Formula	Symmetry	System	observed	Method	Remark	Atomic volume [A^3/atom]
Hg5 Pb1 Se2 Te4	Cm	at 2 GPa	-	HISS	-	33
ordered Zn₀.₁₂₅Hg₀.₈₇₅S₀.₁₂₅Se₀.₈₇₅	P3m1	-	-	PBEsol	-	28
Cu1 Te2 Ti6	P-62m	-	-	SG4	-	17
K1 La2 O6 Ru1	C2/m	-	-	PBEsol	not the ground state	15
Ag1 In1 P2 S1 Se5	P1	-	-	rVV10	-	25
In1 S1 Y2	R-3m	-	-	r²SCAN	-	25
AlTe	P63/mmc	-	-	rev-vdW-DF2	-	30
Nb10 Ni1 Re1	I4/mmm	-	-	MACE-MPA-0 (machine-learned potential)	-	17
C4 Si1 Ta1 Zr2	P3m1	-1.5% biaxial strain in the (11-20) plane	-	MACE-MPA-0 (machine-learned potential)	-	14
La2Rh4NiPdB2	I4/mmm	-	-	r²SCAN	-	15
silicon dioxide	P2₁/c	-0.8% biaxial strain in the (001) plane	unstrained SiO2 (P3221): volume = 12.56 Å³/atom (diffraction)	Vashishta (force field)	-	14
Au1 Li1 Sn1	P6₃/mmc	-	volume = 19.01 Å³/atom (diffraction)	MACE-MPA-0 (machine-learned potential)	-	20
Ge3 Ru2	P-4c2	-1.5% biaxial strain in the (001) plane	unstrained Ge3 Ru2 (P-4c2): volume = 14.76 Å³/atom (diffraction)	HSE06	-	15
O1 Ti3	R-3c	-	O1 Ti3 (P-31c): volume = 13.72 Å³/atom (diffraction)	GFN1-xTB (tight binding)	-	14
Bi2 Sr2 Zn1	Cmc2₁	-	-	vdW-DF-cx	-	33
SnHfSi2O8	P2/m	-	-	LDA	-	10
Mg1 Na2 Se4 Sn1	I-4	at 1 GPa	-	PBEsol	-	27
marcasite iron ditelluride	-	at 4.5 GPa	FeTe2 (Pnnm) at ambient pressure: volume = 21.44 Å³/atom (diffraction)	LDA	-	19
NiS	Fm-3m	-	NiS (R3m): volume = 14.02 Å³/atom (diffraction)	MS-PBEl	-	13
Re1 Ti2 V9	Cmmm	-	-	r²SCAN	-	14
In3 Te4	R-3m	-1.5% uniaxial strain along [1-100]	-	r²SCAN+D3(BJ)	-	31
Ba1 Cd1 In1 Pt2	F222	-	-	HSEsol	-	23
Ge2 Nb1 Sc2 Zr1	P-4m2	-	-	MACE-MPA-0 (machine-learned potential)	-	20
As4 Mo1 Ta1 W2	Amm2	-	-	HSE06	-	16
SrTiP2O8	C2/m	-	SrTiP2O8 (C2/c): volume = 12.90 Å³/atom (293 K, diffraction)	MACE-MPA-0 (machine-learned potential)	-	14
zirconium(IV) sulfide	R-3m	-3% biaxial strain in the (0001) plane	-	rev-vdW-DF2	-	22
Al1 B1 Ga1 P3	P3m1	+0.75% biaxial strain in the (0001) plane	-	r²SCAN	-	18
Pt1 Ti5	Cmmm	-	-	MACE-MPA-0 (machine-learned potential)	-	16
Ag2 Co1 Cu1	P4/mmm	-	-	r²SCAN	-	14
Cu2 S2 Se2 Si1 Zn1	Fmm2	at 6 GPa	-	r²SCAN	-	18
Cd1 Pt3	Pm-3m	-	-	LDA	-	15
ordered Sc₀.₅In₀.₂₅Al₀.₂₅N	Cmmm	-	-	PBEsol	-	11